Calculated properties

ordered Si₀.₅Ge₀.₁₂₅Sn₀.₃₇₅ (R3m, #160), biaxial ε∥ = +0.8%, (0001) plane by GGA-PBEsol -> strain normal to the (0001) plane -0.402 %
CuGaCr₂Se₆ (R3, #146) by GGA-PBEsol -> density of states within about 0.2 eV of the Fermi level 0.341 states/eV per atom, spin polarisation near the Fermi level 54.34 %, largest spin moment on one atom 2.381 μB
ordered LiTa₀.₅Nb₀.₅O₃ (R3, #146) by r2SCAN meta-GGA -> hole mass (harmonic mean over directions) 2.086 m_e
Rh₅Ga₂As (Pbam, #55), biaxial ε∥ = +0.5%, (100) plane by GGA-PBEsol -> density of states within about 0.4 eV of the Fermi level 0.541 states/eV per atom, energy relative to the unstrained cell 0.587 meV/atom, mean in-plane stress, positive in tension 1.502 GPa
cobalt(II) telluride (CoTe) (P6₃/mmc, #194), at p = 1 GPa by GGA-PBEsol -> calculated band gap 0.00 eV
ZrMoSe₄, 2D form, uniaxial strain of +2% in the sheet plane, transverse to the shortest primitive vector, no Poisson relaxation by GFN1-xTB (tight binding) -> energy relative to the unstrained cell 2.503 meV/atom, uniaxial stress, positive in tension 1.134 N/m
PtAsF, 2D form, uniaxially strained in-plane by +0.75%, normal to a shortest lattice vector by GGA-PBE -> calculated band gap 1.92 eV
MnFeNi₆ (Cmmm, #65), biaxial ε∥ = -1.5%, (001) plane by MACE-MPA-0 (machine-learned potential) -> volume 11.1 Å³ per atom
SnWS4 (P3m1) by SevenNet-0 (machine-learned potential) (remark: doubtful: it includes the strain energy of another functional's geometry) -> formation energy -0.46 eV per atom
WTi₄C₅ (R-3m, #166) by GGA-PBEsol -> formation energy -0.76 eV per atom
GeSi₅ (P3m1, #156), at p = 3 GPa by GGA-PBEsol -> calculated band gap 0.38 eV
Nb₃Co₃Ge₂Si (P-62m, #189), biaxial ε∥ = -3%, (10-10) plane by GGA-PBEsol -> lattice constant c 3.557 Å, density 8.825 g/cm³, mean distance to the nearest neighbour 2.401 Å, shortest distance from Co to its first shell of neighbours 2.283 Å, longest distance from Co to its first shell of neighbours 2.900 Å, strain normal to the (10-10) plane 3.111 %
barium yttrium tantalate (Ba₂YTaO₆) (P4/mmm, #123), uniaxially strained by -2% along [110] by HSE06@PBE -> calculated smallest direct gap 4.293 eV; vs experimental value: unstrained Ba2YTaO6 (Fm-3m): band gap 4.6 eV (powder, diffuse reflectance)
CrFeCoAg (F-43m, #216), fixed CrFeCoZn cell by DFT-LDA (remark: doubtful) -> calculated band gap 0.00 eV
YReOs₂Si₂ (Cmmm, #65), at p = 1.5 GPa by GGA-PBE -> volume 16.4 Å³ per atom
bismuth trisulfide (Bi₂S₃), 2D form, +2% in-plane biaxial strain by PET-MAD-S 1.6 (machine-learned potential) -> energy relative to the unstrained cell 5.803 meV/atom, mean in-plane stress, positive in tension 1.603 N/m